monoclinic As3Ga3In5Sb5 (space group Cm, #8), neutral As vacancy (site 3 of 3), 32-atom simulation cell
functional: r²SCAN-L
theoretical gap between filled and empty levels: 0.000 eV

orthorhombic Au2CaZn5(100) surface (space group Immm, #71), thickness t = 9.5 Å
functional: HSE06
remark: doubtful: it includes the strain energy of another functional's geometry
surface energy: 0.9 J/m²

C15 ScAl2 (space group Fd-3m), Cd substituting for Al, 1 in 16
functional: optB88-vdW
density of states within about 0.4 eV of the Fermi level: 0.598 states/eV per atom

orthorhombic MoNbSSe3 (space group Pmm2, #25), neutral Se-on-S antisite, 24-atom simulation cell
functional: HISS
density of states within about 0.4 eV of the Fermi level: 0.248 states/eV per atom

monoclinic AlBrI2 (space group Cm, #8), neutral Br vacancy, 36-atom simulation cell
functional: rVV10
net spin moment of the cell: 1 μB
largest spin moment on one atom: 0.298 μB

rhombohedral GeO14Sc4Si3 (space group R-3m, #166)
functional: r2SCAN
hole mass (harmonic mean over directions): 1.496 m_e
median energy of the optical transitions: 9.469 eV
energy of mixing from Sc2Si2O7 and Sc2Ge2O7 in the Fd-3m structure: 1.631 meV/atom

tetragonal Ni2P2Tb (space group I4/mmm, #139)
functional: PBEsol
volume: 14 Å³ per atom
lab value: volume = 14.01 Å³/atom (diffraction)

monoclinic GeO8Si2Sn (space group P2/m, #10), neutral O vacancy (next to 2 Si), 48-atom simulation cell
functional: HSE06
theoretical widest gap near the Fermi level: 4.221 eV
theoretical gap between filled and empty levels: 4.221 eV

cubic AsFrK2(110) surface (space group Fm-3m, #225), thickness t = 5.9 Å
functional: mBEEF
electron affinity: 1.9 eV

cubic BaO3Ta (space group Pm-3m, #221)
functional: r2SCAN
Poisson's ratio (Hill average): 0.282
longitudinal speed of sound in a polycrystal: 6.087 km/s
transverse speed of sound in a polycrystal: 3.352 km/s
elastic Debye temperature: 464.9 K

cubic FeSSe(001) surface (space group P213, #198), thickness t = 13.8 Å
functional: LDA
ionization energy: 5.1 eV

orthorhombic AlRbS2 (space group Ama2, #40), I incorporated on the S sublattice (5-fold site), 1 of 16 replaced
functional: r2SCAN
net spin moment of the cell: 1 μB
largest spin moment on one atom: 0.138 μB

tetragonal PPd8Zn2 (space group P4/mmm, #123), neutral Zn vacancy, relative to the pure elements, supercell of 44 atoms
functional: HSE06
remark: doubtful: it includes the strain energy of another functional's geometry
formation energy: 3.0 eV

tetragonal GeRu4Si3 (space group P4/mmm, #123)
functional: PBEsol
lowest optical phonon at the zone centre (negative if imaginary): 80.97 cm⁻¹

monoclinic Hf2MgS4(110) surface (space group C2/m, #12), thickness t = 10.2 Å
functional: PBEsol
work function: 4.1 eV

B2 CoAl (space group Pm-3m), Mn substituting for Al, 6.25% Mn
functional: SOGGA11
density of states within about 0.4 eV of the Fermi level: 0.569 states/eV per atom
spin polarisation near the Fermi level: 15.92 %
net spin moment of the cell: 5.028 μB
largest spin moment on one atom: 3.088 μB